With DFT-PBE, we obtain for ThCoAl (P-62m) a volume of 19.0 Å³/atom. With hybrid DFT (HSE06), we obtain for LiSr6Lu17O32 (Pm) a volume of 13.7 Å³/atom. Calculations on NaLu4O4I5 (Pm) with DFT-PBE yield a volume of 29.9 Å³/atom. With hybrid DFT (HSE06), we obtain for RbClO4 (I41/amd) a volume of 17.2 Å³/atom. In the lab, RbClO4 (Pnma) shows a volume of 16.82 Å³/atom (diffraction). Calculations on Tl4SiS4 (Cc) with r2SCAN+rVV10 yield a volume of 26.9 Å³/atom. Calculations on Cs2Pb3S4 (Ibam) with r2SCAN+rVV10 yield a volume of 35.1 Å³/atom. Calculations on LiBaP (P-6m2) with LAK yield a volume of 25.9 Å³/atom. With HSE06+D3, we obtain for Cu2PdI4 (P-1) (no spin) a volume of 27.7 Å³/atom. With DFT (r2SCAN), we obtain for BaNi2P4 (Cmce) a volume of 17.6 Å³/atom. Calculations on BaNiO2 (Ima2) with r2SCAN+U yield a volume of 16.7 Å³/atom. In experiments on BaNiO2 (Cmcm), the volume is 15.66 Å³/atom (diffraction). With DFT (r2SCAN), we obtain for Cs2BeS2 (Ibam) a volume of 29.7 Å³/atom. Calculations on LiCuMnTe2 (Fdd2) with DFT (r2SCAN) yield a volume of 25.2 Å³/atom. Calculations on ordered Hf0.5Zr0.5O2 (Pc) with DFT (r2SCAN) yield a volume of 11.3 Å³/atom. Calculations on Mn6Ru2Zn (I4/mmm) with DFT (r2SCAN) yield a volume of 13.9 Å³/atom. With r2SCAN+rVV10, we obtain for UAsTe (I4/mmm) a volume of 25.7 Å³/atom. Measurements on it find a volume of 24.79 Å³/atom (diffraction). Calculations on Li2Mn2GaTe5 (P1) with DFT (r2SCAN) yield a volume of 30.5 Å³/atom. With r2SCAN+U, we obtain for CrSi2O6 (P42/mnm) a volume of 8.3 Å³/atom. Calculations on Sr2AgFeO6 (I4/m) with r2SCAN+U yield a volume of 12.2 Å³/atom. With r2SCAN+rVV10, we obtain for BaPb2(PF6)F5 (Cmmm) a volume of 14.2 Å³/atom. With DFT (r2SCAN), we obtain for Ni4O5 (I4/m) a volume of 9.5 Å³/atom. With DFT (r2SCAN), we obtain for MnNb2O6 (P42/mnm) a volume of 11.7 Å³/atom. Experimentally, MnNb2O6 (Pbcn) has a volume of 11.73 Å³/atom (diffraction). Calculations on CaSi2O2(OH)6 (P1) with r2SCAN+rVV10 yield a volume of 9.2 Å³/atom. With r2SCAN+U+rVV10, we obtain for FeCl3 (C2/c) a volume of 24.0 Å³/atom. Experimentally, FeCl3 (R-3) has a volume of 23.04 Å³/atom (diffraction). Calculations on CsTl4F5 (I-4) with DFT (r2SCAN) yield a volume of 23.2 Å³/atom. With hybrid DFT (HSE06), we obtain for ordered Ba0.5Sr0.5MoO4 (P-3m1) a volume of 20.2 Å³/atom. Calculations on NaScSbBr (P4/mmm) (no spin) with DFT (r2SCAN) yield a volume of 25.9 Å³/atom. With DFT (r2SCAN), we obtain for BaRuO2N (Imma) a volume of 12.9 Å³/atom. With DFT (r2SCAN), we obtain for Na2MgGe5 (I-42d) a volume of 22.1 Å³/atom. With DFT (r2SCAN), we obtain for Co2HfGe (Fm-3m) a volume of 13.5 Å³/atom. With DFT-PBE, we obtain for TaIrSb (F-43m) a volume of 20.4 Å³/atom. Calculations on Y2Tc3NiP4 (P-4m2) with r2SCAN+rVV10 yield a volume of 15.6 Å³/atom. With HSEsol, we obtain for Mg4CdS5 (P3m1) a volume of 18.6 Å³/atom.